Calculated properties

crystal	symmetry	case	functional	remark	result	experimental value
ordered SrRu2GeAs0.5P0.5	#38	-	DFT-PBEsol	-	mean atomic volume 18.2 Å³/atom	-
Mg3NBi	#221	-	DFT-PBEsol	doubtful	static dielectric constant ε0 36.3	-
SrPdSb	#187	+1% [1-100] uniaxial strain	rev-vdW-DF2	without LO-TO splitting	maximum zone-center phonon frequency (no LO-TO splitting) 185 cm⁻¹	-
Pb3InO	#221	-	DFT-PBEsol	without LO-TO splitting	maximum zone-center phonon frequency (no LO-TO splitting) 98 cm⁻¹	-
SrMg2PtCd	I4mm	-	DFT (r2SCAN)	-	mean atomic volume 24.4 Å³/atom	-
Mg2La	Fd-3m	-	hybrid DFT (HSE06)	-	lowest zone-center optical phonon frequency (negative if imaginary) 53.32 cm⁻¹	-
dhcp palladium	-	-	MEAM (force field)	-	mean atomic volume 14.7 Å³/atom	Pd (Fm-3m): volume = 14.71 Å³/atom (diffraction)
Sr2As2O2Te3	#12	-	DFT-PBEsol	-	effective mass of electrons 0.31 mₑ	-
SrLi2GeS2Se2	C2	-1% biaxial strain in the (001) plane	DFT-PBEsol	-	lowest zone-center optical phonon frequency (negative if imaginary) 81.06 cm⁻¹; average high-frequency dielectric constant 5.730; directionally averaged long-wavelength refractive index 2.394	-
BN (boron nitride)	#42	-	rVV10	without LO-TO splitting	maximum zone-center phonon frequency (no LO-TO splitting) 1323 cm⁻¹	BN (hexagonal, AA' stacking, P63/mmc): highest zone-centre phonon = 1366 cm⁻¹ (Raman spectroscopy)
CaNiPN	#129	-	vdW-DF-cx	-	mean atomic volume 13.3 Å³/atom	-
ZrMoWO8	P3m1	-	r²SCAN+D3(BJ)	doubtful: two programs disagree under rVV10	mean atomic volume 15.9 Å³/atom	-
ZnIn2O2Se2	#5	-	DFT-PBEsol	-	bulk modulus B 48 GPa	-
CuMn2SnO6	#146	-	DFT (r2SCAN)	-	ρ_calc 6.095 g cm⁻³; ⟨dNN⟩ 1.981 Å; a-axis lattice constant 5.137 Å; lattice parameter c 13.88 Å; average nearest-neighbor distance at the 3-coordinate Cu site 2.031 Å	-
KNa2VO4	#121	-	LDA+U	-	effective mass of electrons 2.00 mₑ	-
COS (carbonyl sulfide)	#160	-	r²SCAN+rVV10	-	mean atomic volume 19.7 Å³/atom	-
Y2Se3	Fddd	-	DFT (r2SCAN)	-	ΔEf -2.21 eV atom⁻¹	-
RbScTe2	#166	-	DFT-PBEsol	-	ΔEf -1.24 eV atom⁻¹	-
Ga2O3	Pbcn	+1% uniaxial strain along [001]	GW (G0W0@r²SCAN)	-	computed bandgap energy 4.59 eV	unstrained Ga2O3 (β, monoclinic): band gap = 4.8 eV (approximate)
LiScAuAl	#216	same cell size and shape as LiScAuGa	DFT-PBEsol	-	computed bandgap energy 0.48 eV	-
ZnS	P63mc	+3% biaxial strain in the (0001) plane	DFT-PBEsol	without LO-TO splitting	maximum zone-center phonon frequency (no LO-TO splitting) 329 cm⁻¹	unstrained ZnS (F-43m): highest zone-centre phonon = 277.5 cm⁻¹ (16 K, Raman scattering)
NaHS (sodium hydrosulfide)	#11	-	DFT (r2SCAN)	-	mean atomic volume 17.0 Å³/atom	-
Zr3In	#47	-	hybrid DFT (HSE06)	-	density of states N(E) averaged over approximately EF ± 0.2 eV 0.861 states/eV per atom; G_VRH 42.33 GPa; Young's modulus (Voigt–Reuss–Hill average) 110.7 GPa; VRH Poisson's ratio 0.308; polycrystalline longitudinal elastic wave velocity vl 4.622 km s⁻¹; shear sound speed (polycrystalline) 2.435 km s⁻¹	-
WGe5C6	#21	-	HSEsol	-	computed bandgap energy 0.00 eV	-
Co2GeS4	I-42m	-	DFT (r2SCAN)	-	magnetic moment 0.00 Bohr magnetons per atom	-
Ga2SbSe	P4/mmm	-	DFT-PBEsol	doubtful	average Fermi velocity 9.249 10⁵ m/s	-
Pd3Si2	P-3m1	-	WC	-	density of states N(E) averaged over approximately EF ± 0.2 eV 0.504 states/eV per atom	-
Ca4MgTe5	#71	-	SevenNet-l3i5+D3(BJ) (machine-learned potential)	-	mean atomic volume 30.0 Å³/atom	-
KZn2AlO4	#121	-	MACE-MPA-0 (machine-learned potential)	-	elastic modulus C44 53.55 GPa; VRH Poisson's ratio 0.313; polycrystalline longitudinal elastic wave velocity vl 5.928 km s⁻¹; shear sound speed (polycrystalline) 3.095 km s⁻¹; elastic Debye temperature θD 437.7 K	-
SrCu2Ag3	#160	-	PBEsol+D3(BJ)	-	density of states N(E) averaged over approximately EF ± 0.4 eV 0.433 states/eV per atom	-
SrAl2O4 (strontium aluminate)	#11	-	DFT (r2SCAN)	-	mean atomic volume 11.1 Å³/atom	SrAl2O4 (P21): volume = 13.71 Å³/atom (diffraction)
BaTeSe2	#99	biaxially strained by -1% in the (001) plane	DFT-PBEsol	-	lowest zone-center optical phonon frequency (negative if imaginary) 25.70 cm⁻¹	-